Crystal; Space group; Method; Remark; Result; experimental value
Ti2VPt5; P4/mmm; DFT (r2SCAN); -; "largest atomic moment 1.77 μB; magnetisation 0.00 T; size of the spin polarisation at Fermi level 0.00 %; lead of parallel spins over the best other order -19 meV per magnetic atom"; -
triclinic MnAl3; P-1; DFT (r2SCAN); -; "largest atomic moment 2.66 μB; magnetisation 0.00 T; size of the spin polarisation at Fermi level 0.00 %; lead of parallel spins over the best other order -56.2 meV per magnetic atom"; -
orthorhombic V12FeGe3; Pmmm; DFT (r2SCAN); -; "largest atomic moment 1.67 μB; magnetisation 0.04 T; size of the spin polarisation at Fermi level 9 %; lead of parallel spins over the best other order 5 meV per magnetic atom"; -
orthorhombic NaGdTi2O6; Pmn2_1; r2SCAN+U; the magnetic order is undecided; "largest atomic moment 6.87 μB; magnetisation 0.73 T; lead of parallel spins over the best other order 0.0 meV per magnetic atom"; -
orthorhombic thulium manganite; -; r2SCAN+U; 4f moments left out; "largest atomic moment 3.34 μB; magnetisation 0.85 T; lead of parallel spins over the best other order 4 meV per magnetic atom"; ordered moment = 3.75 μB (orthorhombic perovskite, for Mn, 2 K, neutron powder diffraction)
cubic MnSc2O4; Fd-3m; DFT (r2SCAN); -; "largest atomic moment 4.06 μB; magnetisation 0.00 T; lead of parallel spins over the best other order -9 meV per magnetic atom"; -
antiperovskite Fe3PtN; -; DFT (r2SCAN); -; "largest atomic moment 2.66 μB; magnetisation 1.79 T; size of the spin polarisation at Fermi level 71 %; lead of parallel spins over the best other order 94.1 meV per magnetic atom"; saturation moment per atom = 1.55 μB
hexagonal titanium monoantimonide; P6_3/mmc; DFT (r2SCAN); -; "largest atomic moment 0.57 μB; magnetisation 0.00 T; size of the spin polarisation at Fermi level 0.00 %; lead of parallel spins over the best other order -8 meV per magnetic atom"; -
tetragonal Co4Al; I4/m; DFT (r2SCAN); -; "largest atomic moment 1.73 μB; magnetisation 1.34 T; size of the spin polarisation at Fermi level 51 %; lead of parallel spins over the best other order 100 meV per magnetic atom"; -
orthorhombic CeFeCo; Imma; DFT (r2SCAN); -; "largest atomic moment 2.61 μB; magnetisation 0.52 T; size of the spin polarisation at Fermi level 56 %"; -
orthorhombic Ca2AlCrO5; Ima2; r2SCAN+U; -; "largest atomic moment 2.35 μB; magnetisation 0.00 T; lead of parallel spins over the best other order -85 meV per magnetic atom"; -
CsCl-type TiCo; -; OFR2; -; "largest atomic moment 1.15 μB; magnetisation 0.39 T; size of the spin polarisation at Fermi level 67 %; lead of parallel spins over the best other order 48 meV per magnetic atom"; -